Computed values

Within DFT-LDA, LiMgPtPb (F-43m) is found to have a calculated bandgap of 0.0 eV. the yttrium aluminum sulfide Y4AlS3 (#139) (with the lattice vectors of Y4InS3) was studied in DFT (PBEsol), where its B0 equals 72 GPa. the potassium barium bismuth oxide KBa2BiO5 (#71) ((010) in-plane biaxial strain of -1.5%) was studied in DD-RSH-CAM, where its calculated min. direct gap equals 4.670 eV. Measurements on unstrained V3B4 (Immm) find a volume of 8.52 Å³/atom (diffraction). Within MACE-MPA-0 (machine-learned potential), the vanadium boride V3B4 (#71) ([001] axis strained uniaxially by +3%) is found to have an average volume per atom of 9 Å3/atom. the molybdenum chromium germanide MoCr2Ge (#40) was studied in LAK (remark: doubtful: it includes the strain energy of another functional's geometry), where its formation energy from the elements equals 0.3 eV/atom. Within r2SCAN+D3(BJ), VMo3S7Se (P3m1) is found to have a density of states within about 0.4 eV of the Fermi energy of 0.104 states/eV per atom, an electron spin polarization in an energy window around EF of -45.62 %, a Voigt–Reuss–Hill shear modulus of 38.02 GPa, a Young's modulus E in the Hill approximation of 93.18 GPa, an elastic constant C11 of 216.4 GPa and an elastic constant C12 of 57.17 GPa. stannite-type CuMn2InSe4 (#121) was studied in r2SCAN+rVV10, where its magnetic moment per atom equals 0.0 μB per atom. Ag2 Ra1 S4 Si1 (#23) was studied in HSE06 hybrid DFT, where its calculated bandgap equals 2.1 eV. Within HSE06+D3(BJ), Ge1 Se1 Te1 (#71) (external pressure of 4.5 GPa) is found to have a density of states within about 0.2 eV of the Fermi energy of 0.124 states/eV per atom. Within DFT (PBEsol), the calcium phosphide CaP4 (#14) (remark: doubtful: the gap is so narrow that the bands may be inverted) is found to have an average electron effective mass of 0.73 m0. Within DFT (PBEsol), the barium scandium aluminum oxide Ba3ScAlO6 (#65) is found to have an average electron effective mass of 0.94 m0. Within r2SCAN meta-GGA, V5Al4 intermetallic (#139) ((110) in-plane biaxial strain of -1%) is found to have an average volume per atom of 14 Å3/atom. CrFeAl intermetallic (#107) was studied in SevenNet-l3i5 (machine-learned potential) (remark: doubtful: it relaxed to a cell whose proportions differ from the given one's by over 8%), where its Voigt–Reuss–Hill shear modulus equals 64.94 GPa, its Young's modulus E in the Hill approximation equals 173.3 GPa, its elastic constant C11 equals 209.9 GPa, its elastic constant C12 equals 149.7 GPa, its elastic constant C13 equals 147.5 GPa and its elastic constant C33 equals 275.9 GPa. Within DFT (PBEsol), A15 Cr3Ru (#223) (remark: doubtful: the average over energy may be far from the value at the Fermi level itself, and can even change the other way) is found to have a density of states within about 0.2 eV of the Fermi energy of 1.445 states/eV per atom. LuRuZn4 intermetallic (#216) was studied in rVV10, where its Voigt–Reuss–Hill shear modulus equals 62.59 GPa, its Young's modulus E in the Hill approximation equals 159.0 GPa, its elastic constant C11 equals 196.7 GPa, its elastic constant C12 equals 74.64 GPa, its elastic constant C44 equals 63.67 GPa and its isotropic Poisson ratio (VRH) equals 0.270. As measured, VCo3 (P6/mmm) has a volume of 11.21 Å³/atom (diffraction). Within r2SCAN meta-GGA, L12 VCo3 is found to have an average volume per atom of 11 Å3/atom.